Compound  Space group  System  Method  Remark  Result  experiment
Ti2NbN3  I4/mmm  -  PBE  -  formation energy per atom -1.49 eV per atom  -
TaSnSe4 (tantalum tin selenide)  #10  ultrathin sheet, 4 layers thick  PET-OMat-S (machine-learned potential)  doubtful: it includes the strain energy of another functional's geometry  cleavage energy E_cl -0.09 J/m2  -
Cu2InAlO4 (copper indium aluminum oxide)  #164  (11-20) surface, 6.2 Å thick  PBE  -  avg. NN distance r_NN 1.871 angstrom; distance between the top and bottom atomic planes of the slab 5.205 angstrom; shortest interatomic distance 1.819 angstrom  -
MgO  F-43m  -  r2SCAN  -  mean atomic volume 11.9 Å3/atom  MgO (Fm-3m): volume = 9.34 Å³/atom (diffraction)
Sn2Mg4SiGeN8  #1  -  PBE  -  CBM effective mass 0.23 m_e  -
(10-10)-oriented ordered Ge0.75Sn0.25 surface  #164  10.8 Å film with H-terminated surfaces  PBE+D3(BJ)  -  E_vac − E_CBM 4.06 eV  -
Nb3B2  P4/mbm  C substituting for B, 1 in 12  PBEsol  -  N(E) within ~0.4 eV of E_F 0.304 states/eV per atom  -
Mn3Fe2RuAs3 (manganese iron ruthenium arsenide)  #38  -  PBE  -  formation energy per atom -0.17 eV per atom  -
w-BN  P63mc  (10-10) surface, 11.1 Å film  HSE06  -  theoretical bandgap energy 5.22 eV  bulk BN (hexagonal, P63/mmc): band gap = 5.97 eV (bulk)
SnSb2Te4  #166  ultrathin sheet, 1-layer  rev-vdW-DF2  -  E_vac − E_VBM 5.11 eV  -
C54 titanium digermanide  -  -  PBEsol  -  mean atomic volume 15.5 Å3/atom  volume = 15.97 Å³/atom (diffraction)
intermetallic Ti12In2GaSn  #187  -  PBEsol  -  incompressibility 123 GPa  -
CdTeMoO6  P-421m  sheet, 1 layer  HSE06@PBE  -  theoretical bandgap energy 4.61 eV  bulk CdTeMoO6 (tetragonal, P-421m): band gap = 3.59 eV
(0 0 1)-oriented fcc copper surface  -  7.1 Å thick  LDA  -  N(E) within ~0.2 eV of E_F 0.314 states/eV per atom  -
cesium hexafluoroarsenate (CsAsF6)  #148  -  r2SCAN  -  unit-cell edge length c 7.874 angstrom; ρ_calc 4.011 g/cc; avg. NN distance r_NN 1.916 angstrom; shortest interatomic distance 1.747 angstrom  c = 8.05 Å (single crystal, single-crystal X-ray diffraction)
CoNi3Si8 (cobalt nickel silicide)  #65  germanium at the silicon position (next to 2 Co, 2 Ni and 6 Si), 6.25% Ge doping  LDA  -  N(E) within ~0.4 eV of E_F 0.209 states/eV per atom  -
intermetallic HfSn2  -  (0001) thin film, ca. 13 Å thick  PBEsol  -  lattice parameter a 5.467 angstrom; cell length b 9.469 angstrom; avg. NN distance r_NN 2.952 angstrom; thickness t measured between outermost atomic centres 10.37 angstrom  -
yttrium niobate (YNbO4)  #13  (0 0 1) surface, 5.3 Å thick  r2SCAN  -  theoretical smallest direct gap 4.588 eV  bulk YNbO4 (C2/c): band gap = 4.1 eV
Zr2InC MAX phase  P63/mmc  (10-10) surface, 11.5 Å film  r2SCAN  -  work function 3.47 eV  -
Cd5MgSe3Te3  #156  sulfur at the tellurium position (next to 3 Cd and 1 Mg), 1/9 substitution  SevenNet-l3i5 (machine-learned potential)  -  energy of substitution -0.51 eV  -
thallium indium disulfide-II  -  neutral thallium-site vacancy, 28 atoms per supercell, pure elements as reference  SevenNet-0 (machine-learned potential)  -  defect formation enthalpy ΔH_f 0.66 eV  -
(1 1 0)-oriented ordered Sn0.5Si0.5O2 surface  #141  7.0 Å thick  LDA  doubtful: it includes the strain energy of another functional's geometry  E_surf 1.43 J/m2  -
In3GaS4  Cm  sheet, 1 layer  PBE+D3(BJ)  doubtful  E_vac − E_VBM 6.42 eV  -
HfTeS2  #11  ultrathin sheet, 1-layer  PBE  -  work function 4.72 eV  -
RbCd4As3  R-3m  (11-20) surface, 8.9 Å film  SevenNet-l3i5 (machine-learned potential)  -  E_surf 0.32 J/m2  -
indium nitride (InN)  -  (11-20) thin film, ~7 Å thick, outermost In replaced by Ga  PBE  -  E_vac − E_CBM 4.85 eV  -
Sr4ZrSn3O12  P4/m  -  LDA  doubtful: it includes the strain energy of another functional's geometry  mixing energy relative to SrSnO3 and SrZrO3 in the I4/mcm structure -11.49 meV atom⁻¹  -
(11-20)-oriented InGa2AsSb2 surface  #156  8.6 Å thick  PBEsol  -  avg. NN distance r_NN 2.585 angstrom; distance between the top and bottom atomic planes of the slab 7.682 angstrom; shortest interatomic distance 2.451 angstrom  -
LiBeAs (lithium beryllium arsenide)  #129  (1 0 0) surface, 3.7 Å thick  PBEsol  -  avg. NN distance r_NN 2.293 angstrom; distance between the top and bottom atomic planes of the slab 1.873 angstrom; shortest interatomic distance 2.209 angstrom  -
(0001)-oriented D019 SnTi3 surface  #194  4.7 Å thick  PET-MAD-S 1.6 (machine-learned potential)  -  E_surf 1.66 J/m2  -
(0 0 1)-oriented TiGe2O6 surface  #5  17.6 Å thick  PBE  -  E_vac − E_VBM 8.13 eV  -
GaAlO3 (gallium aluminum oxide)  #148  (11-20) surface, 9.9 Å thick  PBE  -  E_vac − E_VBM 7.05 eV  -